DFT results

Compound	Space group	Case	experiment	Functional	Remark	Result
Mo<sub>6</sub>Ta<sub>2</sub>Ti(10-10) surface	#162	film thickness 13.3 Å	-	r2SCAN+SOC	-	DOS within ~0.2 eV of E<sub>F</sub> 0.766 states/eV per atom
Co<sub>2</sub>SnZr<sub>2</sub>	#127	-	-	PET-OMat-S (machine-learned potential)	-	G<sub>Hill</sub> 55.38 GPa; E<sub>Hill</sub> 145.7 GPa; elastic stiffness coefficient c<sub>11</sub> 194.3 GPa; elastic stiffness coefficient c<sub>12</sub> 93.23 GPa; elastic stiffness coefficient c<sub>13</sub> 104.8 GPa; elastic stiffness coefficient c<sub>33</sub> 191.2 GPa
aluminium orthovanadate	#13	Ge on the Al site (Ge<sub>Al</sub>), 1 of 4 replaced	-	mTASK	-	total spin moment m<sub>s</sub> of the cell 1 μB; maximum site-projected spin moment 1.065 μB
CaGa<sub>2</sub>Ge<sub>2</sub>Sr<sub>2</sub>	#71	-	-	DFT (PBEsol)	-	DOS within ~0.2 eV of E<sub>F</sub> 0.290 states/eV per atom; G<sub>Hill</sub> 30.87 GPa; E<sub>Hill</sub> 75.47 GPa; Poisson's ratio from the Hill-averaged bulk and shear moduli 0.222; longitudinal wave velocity of the polycrystalline aggregate 4.332 km/s; transverse acoustic velocity v<sub>T</sub> in polycrystalline form 2.588 km/s
Co2NiPd	Pmm2	-	-	TPSS	-	magnetization M 1.13 Bohr magnetons per atom
O<sub>6</sub>TiV<sub>3</sub>	#146	-	-	DFT (PBEsol)	-	DOS within ~0.4 eV of E<sub>F</sub> 0.562 states/eV per atom; DOS spin polarization near E<sub>F</sub> 41.09 %; maximum site-projected spin moment 1.116 μB
RhRu<sub>4</sub>Ti<sub>5</sub>(1 1 0) surface	#123	film thickness 8.6 Å	-	HSE12	-	DOS within ~0.2 eV of E<sub>F</sub> 0.454 states/eV per atom
MoReS<sub>3</sub>Se	#8	neutral antisite Mo on the Re sublattice (Mo<sub>Re</sub>) (next to 6 S), pure-element reservoirs, 24-atom supercell	-	r2SCAN+D3(BJ)	-	energy of formation -1.81 eV
C<sub>3</sub>Co<sub>6</sub>InMg<sub>2</sub>Ru<sub>3</sub>	#12	-	-	DFT (PBEsol)	-	magnetization M 0.29 Bohr magnetons per atom
NiO<sub>2</sub>Rb<sub>3</sub>	-	thin film exposing the (100) face, thickness ≈ 9 Å, Cs substituted for the outermost Rb	-	MS-B86bl	-	maximum site-projected spin moment 0.831 μB
ZrTiS2Se2	P2/m	sheet, 2 layers	-	r2SCAN+D3(BJ)	-	ionization energy 5.81 eV
CuHfPd<sub>2</sub>	-	thin film exposing the (100) face, ~8 Å thick ({110} of the parent tetragonal lattice), outermost Cu replaced by Au	-	r2SCAN meta-GGA	-	DOS within ~0.2 eV of E<sub>F</sub> 0.745 states/eV per atom
SiSn<sub>2</sub>Ti<sub>3</sub>Zr<sub>3</sub>	#189	-	-	PET-MAD-S 1.6 (machine-learned potential)	-	elastic stiffness coefficient c<sub>44</sub> 70.08 GPa; Poisson's ratio from the Hill-averaged bulk and shear moduli 0.274
Sr5Pd2Ag	Fmmm	-	-	HISS	-	DOS within ~0.4 eV of E<sub>F</sub> 0.504 states/eV per atom
Zr3Rh2PdAl3	P-62m	(10-10) surface, 18.5 Å film	-	r2SCAN meta-GGA	-	DOS within ~0.2 eV of E<sub>F</sub> 0.597 states/eV per atom
Si<sub>5</sub>Sn<sub>3</sub>	#6	Al on the Sn site (Al<sub>Sn</sub>) (site 1 of 3), 1 of 12 replaced	-	r2SCAN meta-GGA	doubtful: it includes the strain energy of another functional's geometry	substitution energy E<sub>sub</sub> 0.15 eV
Bi<sub>4</sub>PdRh(1 0 1) surface	#123	film thickness 11.6 Å	-	DFT (PBEsol)	doubtful: the k-mesh, or the interpolation on it, may be too coarse	DOS within ~0.2 eV of E<sub>F</sub> 0.510 states/eV per atom
AlCoNbNi	#216	-	-	DFT-LDA	-	magnetization M 0.00 Bohr magnetons per atom
Pd<sub>5</sub>TeY	#123	neutral Y vacancy defect (Vac<sub>Y</sub>), pure-element reservoirs, 28-atom supercell	-	r2SCAN+SOC	-	energy of formation 4.58 eV
Al<sub>8</sub>Mo<sub>2</sub>TaTi	#44	neutral Al vacancy defect (Vac<sub>Al</sub>) (next to 6 Al, 3 Mo, 1 Ta and 2 Ti), pure-element reservoirs, 36-atom supercell	-	mBEEF	doubtful: it includes the strain energy of another functional's geometry	energy of formation 1.95 eV
Ba<sub>2</sub>Pt<sub>3</sub>Zn<sub>6</sub>(10-10) surface	#189	film thickness 13.5 Å	-	PET-MAD-S 1.6 (machine-learned potential)	-	surface energy σ 0.69 J/m^2
In<sub>3</sub>La<sub>3</sub>NiPt<sub>2</sub>	#157	neutral In vacancy defect (Vac<sub>In</sub>), pure-element reservoirs, 27-atom supercell	-	r2SCAN meta-GGA	-	energy of formation 1.80 eV
In5GaAs2Sb4	Pm	neutral As-on-Sb antisite (site 1 of 4), 24-atom cell, from the pure elements	-	HSE06 hybrid DFT	doubtful: it includes the strain energy of another functional's geometry	energy of formation -0.12 eV
RuB2	Pmmn	In substituting for Ru, 1 in 8	-	DFT (PBEsol)	-	substitution energy E<sub>sub</sub> 5.02 eV
Zr4ZnGa	P4/mcc	(101) surface, 4.1 Å film	-	r2SCAN+SOC	-	work function Φ 3.72 eV
Ti3TaC3	Cmcm	-	-	DFT (PBEsol)	-	DOS within ~0.4 eV of E<sub>F</sub> 0.359 states/eV per atom
BiSb<sub>3</sub>Se<sub>6</sub>	#11	Cl on the Se site (Cl<sub>Se</sub>) (site 4 of 6), 1 of 24 replaced	-	PET-OMAD-S (machine-learned potential)	-	substitution energy E<sub>sub</sub> -0.59 eV
Ag<sub>4</sub>LaSn	#216	-	-	DFT (PBEsol)	-	Poisson's ratio from the Hill-averaged bulk and shear moduli 0.438
La<sub>3</sub>O<sub>3</sub>Se	#148	N on the O site (N<sub>O</sub>), 16.7% N doping	-	PBEsol+D3(BJ)	-	calculated largest gap near E<sub>F</sub> 1.171 eV; calculated occupied-unoccupied gap 0.269 eV
scheelite-type zirconium(IV) silicate	-	Ag on the Si site (Ag<sub>Si</sub>), 1 of 4 replaced	undoped ZrSiO4 (I41/amd): band gap 7.1 eV (estimate from synchrotron-excited luminescence spectra)	DFT (PBEsol)	-	calculated largest gap near E<sub>F</sub> 3.075 eV; calculated occupied-unoccupied gap 0.227 eV
HfO<sub>8</sub>Sr<sub>6</sub>	#225	-	-	mBJ	-	calculated band gap 5.52 eV
Fe<sub>3</sub>GeZr<sub>2</sub>	#194	neutral antisite Zr on the Fe sublattice (Zr<sub>Fe</sub>), pure-element reservoirs, 36-atom supercell	-	r2SCAN meta-GGA	-	energy of formation 1.58 eV